Simulation summary

Zr₂N in P4₂/mnm, (301) face by r2SCAN meta-GGA -> surface energy γ 2.21 J m-2
InBa₂Na₂ in I4/mmm by r2SCAN meta-GGA -> rms Fermi velocity 5.17 10⁵ m/s, plasma frequency ωp along a 3.69 eV, ωp (E ∥ b) 3.69 eV, ωp (E ∥ c) 2.63 eV
Ga3AlP4 in I-42m by r2SCAN meta-GGA -> volume per atom 20.3 Å3/atom
ferroelectric orthorhombic HfO₂, gap: G0W0, wavelength: 532, thickness: 500 by r2SCAN with independent particles and G0W0's gap, at 532 nm -> n at 532 nm (for ħω < direct Eg) 2.10, birefringence Δn at 532 nm for a photon energy below the direct gap 0.050
CuPbAsO₄ in P1̄ by r2SCAN+U -> Γ_4ph/Γ_total of heat-carrying phonons at room temperature (r2SCAN+U, BTE) 13.7 %
D019 Ni₃Zr in P6₃/mmc by r2SCAN meta-GGA -> magnetic moment 0.00 μ_B/atom
WRb₂O₄ in C2/m, (001) face by r2SCAN+rVV10 -> surface energy γ 0.29 J m-2
mcbirneyite (V₂Cu₃O₈) by r2SCAN+U with independent particles and r2SCAN+U's gap, where absorption reaches 1 per μm -> threshold energy hν for an absorption coefficient of 1 per micron 1.86 eV
CaFeO2 in P-421m by r2SCAN+U -> volume per atom 12.8 Å3/atom; vs measured: CaFeO2 (P4/mmm): volume 12.69 Å³/atom (diffraction)
Ni₂Si in P6̄2m, (0001) face, nonmagnetic calculation by r2SCAN meta-GGA -> surface energy γ 2.07 J m-2
Co₄MnTi₃ in Im3̄m by r2SCAN meta-GGA -> volume per atom 12.8 Å3/atom
SnInPd₂Ba in P4/nmm, (103) face by r2SCAN meta-GGA -> surface energy γ 0.71 J m-2
CuCo₃N in Pm3̄m by r2SCAN meta-GGA -> incompressibility 214 GPa
Zr4C3N in R-3m by r2SCAN, from the optical spectrum -> free-carrier plasma frequency ωp 4.38 eV
Cu9S5 in R-3m by r2SCAN+rVV10 -> enthalpy of formation -0.17 eV/atom
Cs₂S₅ in P2₁2₁2₁ by r2SCAN+rVV10 -> theoretical VBM–CBM gap 1.92 eV
Ca₂GeO₄ in Pnma by evGW0 -> theoretical VBM–CBM gap 6.83 eV
MgCu₂SiSe₂S₂ in C2 by HSE06 hybrid DFT -> a-axis lattice thermal conductivity at room temperature (BTE, HSE06) 4.21 W/m-K, κ_lat along the b axis at room temperature from the phonon Boltzmann equation in HSE06 4.16 W/m-K, component of the lattice thermal conductivity tensor along c at room temperature (DFT-HSE06, BTE) 4.42 W/m-K, phonon MFP at 50% of cumulative κL at room temperature from the HSE06 Boltzmann transport equation 120.2 nm, directionally averaged lattice thermal conductivity κL of the isotopically pure crystal at room temperature from the HSE06 phonon BTE 4.22 W/m-K, relative weight of the four-phonon channel in the scattering of phonons that carry heat, from HSE06-based Boltzmann transport at room temperature 12.3 %
PdK₂C₂ in P3̄m1 by r2SCAN with the gap of HSE06, with independent particles -> imaginary refractive index k of the film at 248 nm 0.83, film refractive index at 248 nm 1.11
Ga₂Ge₂O₇ in C2/c by HSE06 hybrid DFT -> enthalpy of formation -1.80 eV/atom
CrScMgS₄ in Imma by r2SCAN meta-GGA -> maximum on-site magnetic moment 2.79 μB, μ_0M_s 0.00 T, energy of the lowest non-ferromagnetic order relative to the ferromagnetic state -5 meV per magnetic atom
RaGe₆N₈ in Imm2 by r2SCAN meta-GGA -> modulus of rigidity (G) 81 GPa, Young's modulus 201 GPa
InGeSe₃ in P3̄1m by HSE06 hybrid DFT -> theoretical VBM–CBM gap 1.78 eV
PdSbSe in P213 by the bands' velocities (r2SCAN, with PBEsol's spin-orbit correction) -> plasma energy ħω_p (r2SCAN) 2.89 eV